{"compound": "BaLa2Pt", "space_group": "R-3m", "method": "PET-OMat-S (machine-learned potential)", "average volume per atom [A^3/atom]": 42.0}
{"compound": "ReNiSn", "space_group": "F-43m", "method": "LDA", "remark": "doubtful", "average volume per atom [A^3/atom]": 16.3}
{"compound": "PuNi3", "space_group": "Pm-3m", "method": "PBEsol", "remark": "doubtful", "electronic density of states near the Fermi level (within about 0.2 eV) [states/eV per atom]": 2.809, "spin polarization near E_F [%]": 96.60, "highest spin moment of any atom [μB]": 4.411}
{"compound": "TiRuSi", "space_group": "Pnma", "method": "PBEsol", "average volume per atom [A^3/atom]": 14.2, "experimental value": "TiRuSi (Ima2): volume = 14.16 Å³/atom (diffraction)"}
{"compound": "ilmenite-type ZnTiO3", "space_group": "R-3", "system": "uniaxial [0001] strain of +0.5%", "method": "PBEsol", "remark": "doubtful", "conduction-band effective mass [mₑ]": 3.17}
{"compound": "C18H12F4", "space_group": "P-1", "system": "+2% uniaxial strain along [010], other dimensions held", "method": "rVV10", "remark": "doubtful", "conduction-band effective mass [mₑ]": 1.66}
{"compound": "Ir2CoAl4", "space_group": "P4/mmm", "system": "at the lattice parameters of Cu2CoAl4", "method": "r²SCAN", "elastic stiffness coefficient c13 [GPa]": 195.1, "elastic stiffness coefficient c33 [GPa]": 292.2, "elastic stiffness coefficient c44 [GPa]": 99.85, "highest spin moment of any atom [μB]": 0.756, "Poisson's ratio ν_H in the Hill approximation": 0.342, "longitudinal sound velocity v_l (polycrystalline) [km s⁻¹]": 5.821}
{"compound": "Lu3Sc3P2As3Sb", "space_group": "Cm", "method": "PBEsol", "enthalpy of formation [eV/atom]": -1.38}
{"compound": "RuCo6Ni", "space_group": "P4/mmm", "method": "PBEsol", "magnetic moment [μB per atom]": 1.03}
{"compound": "La2PdCdSb2O2", "space_group": "P-4m2", "method": "MACE-MPA-0 (machine-learned potential)", "Hill-averaged shear modulus G_H [GPa]": 29.93, "aggregate Young's modulus Y (VRH) [GPa]": 78.74, "elastic stiffness coefficient c11 [GPa]": 107.7, "elastic stiffness coefficient c12 [GPa]": 61.17, "elastic stiffness coefficient c13 [GPa]": 53.96, "elastic stiffness coefficient c33 [GPa]": 90.43}
{"compound": "Li7TaO6", "space_group": "R3", "method": "GLLB-SC", "m_h* (harmonic average over directions) [mₑ]": 1.392}
{"compound": "NiAgBr6", "space_group": "C2/m", "method": "rev-vdW-DF2", "average volume per atom [A^3/atom]": 27.3}
{"compound": "ordered In0.25Al0.75N", "space_group": "Pm", "method": "HSE06@PBE", "calculated bandgap [eV]": 3.33}
{"compound": "Cd3Hg2Se4Te", "space_group": "Imm2", "method": "Stillinger-Weber (force field)", "Hill-averaged shear modulus G_H [GPa]": 23.06, "aggregate Young's modulus Y (VRH) [GPa]": 59.97, "Poisson's ratio ν_H in the Hill approximation": 0.300, "longitudinal sound velocity v_l (polycrystalline) [km s⁻¹]": 3.457, "v_t (polycrystal) [km s⁻¹]": 1.848, "θ_D from elastic constants [K]": 199.9}
{"compound": "CH8AsN3O4", "space_group": "P21/c", "system": "at 4 GPa", "method": "rVV10", "average volume per atom [A^3/atom]": 8.2, "experimental value": "CH8AsN3O4 (P21/c) at ambient pressure: volume = 9.58 Å³/atom (295 K, diffraction)"}
{"compound": "CuAu5In2", "space_group": "Pmm2", "system": "+2% biaxial strain parallel to (010), zero out-of-plane strain", "method": "WC", "remark": "doubtful: the k-mesh, or the interpolation on it, may be too coarse", "electronic density of states near the Fermi level (within about 0.2 eV) [states/eV per atom]": 0.322}
{"compound": "TeO2", "space_group": "Ima2", "method": "HSE06+D3", "calculated direct band gap [eV]": 4.096, "experimental value": "TeO2 (alpha-TeO2 (paratellurite), P41212): smallest direct gap = 3.79 eV (powder, diffuse reflectance spectroscopy)"}
{"compound": "ZnGa2Se4", "space_group": "Fd-3m", "system": "uniaxial [110] strain of -4.5%", "method": "PBEsol", "average volume per atom [A^3/atom]": 21.2}
{"compound": "WCo2Zn", "space_group": "P4/mmm", "system": "-0.8% biaxial strain in the (001) plane", "method": "r²SCAN", "electronic density of states near the Fermi level (within about 0.2 eV) [states/eV per atom]": 0.624, "Fermi velocity averaged over the Fermi surface [10⁵ m/s]": 4.568, "strain energy [meV atom⁻¹]": 1.480, "average in-plane stress (σ_xx + σ_yy)/2 (tensile > 0) [GPa]": -2.359}
{"compound": "SrPdGa", "space_group": "P-62m", "method": "PBEsol", "enthalpy of formation [eV/atom]": -0.60}
{"compound": "Sc3Co4Si4", "space_group": "Immm", "method": "GAM", "average volume per atom [A^3/atom]": 13.4}
{"compound": "Ba6NiMn", "space_group": "P-31c", "method": "PET-OMat-S (machine-learned potential)", "remark": "not the ground state", "wavenumber of the lowest-lying optical phonon at the Brillouin zone centre (negative if imaginary) [cm^-1]": 29.89}
{"compound": "Co9AgCu2", "space_group": "P-1", "system": "P-1 order with 50% unlike pairs", "method": "PBEsol", "ρ_calc [g cm⁻³]": 9.536, "⟨d_NN⟩ [Å]": 2.431, "cell parameter a [Å]": 4.340, "lattice parameter b [Å]": 6.642, "c lattice constant [Å]": 9.670}
{"compound": "Pb4CdS3Se2", "space_group": "I4/mmm", "system": "ε = +2.4% along [001], all other strain components zero", "method": "PBEsol", "strain energy [meV atom⁻¹]": 4.863, "stress along the uniaxial loading direction (positive for tension) [GPa]": 2.366}
{"compound": "Cs2IrF6", "space_group": "Fm-3m", "system": "+1% biaxial strain in the (111) plane", "method": "CHGNet 0.3.0 (machine-learned potential)", "strain energy [meV atom⁻¹]": 0.200, "average in-plane stress (σ_xx + σ_yy)/2 (tensile > 0) [GPa]": 0.151}
{"compound": "Ta4Mo2C3", "space_group": "P3m1", "system": "at the lattice parameters of Ta4Cr2C3", "method": "PET-OMat-S (machine-learned potential)", "Hill-averaged shear modulus G_H [GPa]": 143.1, "aggregate Young's modulus Y (VRH) [GPa]": 375.4, "elastic stiffness coefficient c11 [GPa]": 538.8, "elastic stiffness coefficient c12 [GPa]": 189.6, "elastic stiffness coefficient c13 [GPa]": 240.4, "elastic stiffness coefficient c33 [GPa]": 582.6}
{"compound": "PbO", "space_group": "F-43m", "method": "optB88-vdW", "ΔE (vs. P4/nmm phase) [meV atom⁻¹]": 174.8}
{"compound": "Mn2Sn", "space_group": "P-62m", "system": "at the lattice parameters of Mn2Ge", "method": "r²SCAN", "calculated bandgap [eV]": 0.00}
{"compound": "SmCoSi", "space_group": "P4/nmm", "method": "PBEsol", "magnetic moment [μB per atom]": 2.02}
{"compound": "C8H16N2O8S2", "space_group": "P-1", "system": "-1% uniaxial strain along [001]", "method": "rVV10", "remark": "doubtful", "m_h* (harmonic average over directions) [mₑ]": 8.006}
{"compound": "MgHg3S2Se2", "space_group": "R3m", "method": "PBEsol", "remark": "without LO-TO splitting", "top zone-centre optical mode [cm^-1]": 299}
{"compound": "C6H9InF3NO", "space_group": "P21/c", "method": "r2SCAN+D4", "calculated bandgap [eV]": 4.08}